formula	symmetry	method	remark	average volume per atom [Å³/atom]	observed
SnAuPdSb	P3m1, No. 156	SevenNet-l3i5 (machine-learned potential)	-	22.4	-
InGa5PAs5	Cm	WC	-	23.6	-
Al4N2PAs	Cm, No. 8	DFT-PBEsol	-	15.4	-
NiAl8MoTa2	P3m1, No. 156	DFT-PBEsol	-	14.8	-
MgZrO3	I4/mcm	DFT-HSE06	-	12.4	-
antiferroelectric KCN	-	DFT-r2SCAN	-	22.6	-
OsK2Br6	C2/m, No. 12	DFT-HSE06	-	32.6	OsK2Br6 (Fm-3m): volume = 30.35 Å³/atom (diffraction)
Nb3Se12I	P4/mnc	PET-OMat-S (machine-learned potential)	-	29.5	volume = 26.91 Å³/atom (diffraction)
BiBa2Li2Sb	Imma, No. 74	DFT-r2SCAN	-	32.0	-
SrRu2GeAs	I4mm	r2SCAN+rVV10	-	18.9	-
CrIn2TeO8	Cmmm, No. 65	DFT-PBEsol	-	11.7	-
PdRh4	Immm, No. 71	r2SCAN+D3(BJ)	-	13.8	-
Al2W12MoNb	C2/m, No. 12	PET-MAD-S 1.6 (machine-learned potential)	-	15.9	-
Nb2Zr2C3	C2/m, No. 12	SOGGA11	-	13.9	-
Ag3O	P-31m	MACE-MPA-0 (machine-learned potential)	-	15.8	volume = 15.16 Å³/atom (diffraction)
CuTi3Hf3Te2	P-62m, No. 189	DFT-r2SCAN	-	19.4	-
Sr2OSe	Cmcm, No. 63	DFT-HSE06	-	25.5	-
Ga2NiLu3Ge3	P-62m, No. 189	DFT-PBEsol	-	18.0	-
VNiGe	P21/m	DFT-r2SCAN	-	12.5	-
AuPd2Hf2	Cmcm, No. 63	DFT-r2SCAN	-	17.9	-
Mg4Sc5Al	P4/mmm	MACE-MPA-0 (machine-learned potential)	-	22.4	-
MnScGe	I4/mmm, No. 139	DFT-r2SCAN	doubtful	17.8	-
HfPo	Fm-3m, No. 225	DFT-r2SCAN	-	27.1	HfPo (P63/mmc): volume = 23.95 Å³/atom (diffraction)
Mg6Sb2N	Fm-3m, No. 225	DFT (LDA)	-	19.0	-
PtNbS2Te2	P1, No. 1	rev-vdW-DF2	doubtful: it relaxed to a cell whose proportions differ from the given one's by over 8%	22.5	-
SnGeSi14C4	Pm, No. 6	DFT-r2SCAN	-	16.8	-
AuNiBaP	P4/nmm, No. 129	DFT-r2SCAN	-	21.7	-
ZnSr2GeN	P21/m, No. 11	r2SCAN+D3(BJ)-ATM	-	22.9	-
Cr2W6V3	C2/m, No. 12	PET-OMat-S (machine-learned potential)	-	14.7	-
VHf6As2	P-62m, No. 189	DFT-r2SCAN	-	19.2	-
Al2RbKAs2O	P-1, No. 2	SevenNet-0+D3(BJ) (machine-learned potential)	-	23.4	-
Ag3Zn2	C2/m, No. 12	DFT-r2SCAN	-	15.9	-